| Compound | Symmetry | System | measured | Theory | Remark | Result |
|---|---|---|---|---|---|---|
| tetragonal Cs2O8IBr | No. 119 | +1.5% (001) biaxial strain | - | DD-RSH-CAM | - | theoretical band gap 8.21 eV |
| GaAl3As3Sb | Cm | -0.5% biaxial strain in the (100) plane | - | HSE06 | - | theoretical band gap 1.49 eV |
| monoclinic LiSc2TaO6 | No. 14 | - | - | HSE06+BSE | - | Eb^exc of the direct-exciton ground state 0.657 eV; energy of the lowest optically active exciton 5.066 eV; refractive index at 589 nm including excitonic effects 2.208 |
| rhombohedral IrNiSi4 | No. 166 | - | - | PBEsol | - | atomic volume 14.2 Å3/atom |
| cubic SnNiSb | No. 216 | - | - | LDA | - | atomic volume 20.0 Å3/atom |
| L21 ScCu2In | - | +2% biaxial strain in (001), no Poisson relaxation | - | r2SCAN | without LO-TO splitting | ω_max(Γ) 224 1/cm |
| tetragonal MnCuZn6 | No. 123 | - | - | HSE06 | - | magnetic moment per atom 0.49 μB per atom |
| trigonal Ta2WMoC4 | No. 156 | - | - | r2SCAN | - | density of states N(E) averaged over approximately EF ± 0.2 eV 0.591 states/eV per atom |
| tetragonal Cs2AgTlCl4F2 | No. 139 | - | - | r2SCANh | - | atomic volume 26.4 Å3/atom |
| monoclinic SrCaGe2TeS3 | No. 6 | - | - | r2SCAN | - | lowest zone-center optical phonon frequency (negative if imaginary) 22.58 1/cm |
| CsCl-type iron monosilicide | - | +2% biaxial strain in (110), no Poisson relaxation | - | HSE12s | - | strain energy Es 15.67 meV per atom; average of the two in-plane principal stresses (tension taken as positive) 12.00 GPa |
| cubic LiYPdSi | No. 216 | - | - | HSE06 | - | theoretical band gap 0.70 eV |
| trigonal SrLaAg2Ga2 | No. 164 | uniaxial [11-20] strain of -1.2% | - | HSE06 | doubtful: it relaxed to a cell whose proportions differ from the given one's by over 8% | theoretical band gap 0.00 eV |
| orthorhombic potassium niobate | - | +1.6% (010) biaxial strain | - | PBEsol | - | strain energy Es 6.608 meV per atom; average of the two in-plane principal stresses (tension taken as positive) 4.985 GPa |
| In3Al2P3As2 | R3m | at 1.5 GPa | - | PET-OMat-S (machine-learned potential) | without LO-TO splitting | ω_max(Γ) 433 1/cm |
| hexagonal titanium monosulfide | No. 194 | - | - | rSCAN | - | density of states N(E) averaged over approximately EF ± 0.2 eV 0.629 states/eV per atom; avg. Fermi velocity vF 2.696 10⁵ m/s |
| CdSiN2 | I-42d | at 15 GPa | - | PBEsol | - | theoretical band gap 2.14 eV |
| MnP-type NiSi | Pnma | -1% uniaxial strain along [001] | unstrained NiSi (Pnma): volume 12.10 Å³/atom (diffraction) | BEEF-vdW | - | atomic volume 12.2 Å3/atom |
| cubic Ag3Co4Si4 | No. 217 | - | - | LDA | - | density of states N(E) averaged over approximately EF ± 0.4 eV 0.596 states/eV per atom |
| cubic ZrCr2 | No. 227 | at the lattice parameters of NbCr2 | - | OFR2 | - | density of states N(E) averaged over approximately EF ± 0.2 eV 0.643 states/eV per atom; maximum local spin moment 0.000 μ_B |
| orthorhombic CaZr2SeO8 | No. 65 | - | - | PBEsol | doubtful | CBM effective mass 0.76 m0 |
| orthorhombic MgCu2GeTe2Se2 | No. 42 | - | - | HSE06 | - | excess enthalpy over a mechanical mixture of I-42m MgCu2GeSe4 and I-42m MgCu2GeTe4 18.18 meV per atom |
| beta-HgS | F-43m | - | volume 25.05 Å³/atom (diffraction) | WC | - | atomic volume 25.7 Å3/atom |
| rhombohedral MgBi2Te4 | No. 166 | - | - | HSE06+D3(BJ) | doubtful | CBM effective mass 0.19 m0 |
| tetragonal Lu2ZrIn | No. 123 | at the lattice parameters of Sc2ZrIn | - | optB88-vdW | doubtful | avg. Fermi velocity vF 3.091 10⁵ m/s |
| monoclinic Hf2TiS2Se4 | No. 12 | - | - | LDA | doubtful: it includes the strain energy of another functional's geometry | E_f -1.36 eV per atom |
| hexagonal YNbN2 | No. 194 | +4.5% (0001) biaxial strain | - | mBEEF | - | atomic volume 12.9 Å3/atom |
| monoclinic GaB3AsBi3 | No. 8 | - | - | r2SCAN | - | atomic volume 21.1 Å3/atom |
| MgSe2 | C2/m | - | - | PBEsol | without LO-TO splitting | ω_max(Γ) 268 1/cm |
| hexagonal ScAlSi | No. 189 | - | - | r2SCAN+SOC | - | density of states N(E) averaged over approximately EF ± 0.2 eV 0.401 states/eV per atom |
| orthorhombic WSnO4 | - | +1.5% biaxial strain in (001), no Poisson relaxation | unstrained WSnO4 (Pnna): highest zone-centre phonon 778 cm⁻¹ (powder, micro-Raman spectroscopy) | r2SCAN | without LO-TO splitting | ω_max(Γ) 968 1/cm |
| hexagonal Ba3La | No. 187 | - | - | SevenNet-0 (machine-learned potential) | - | atomic volume 54.2 Å3/atom |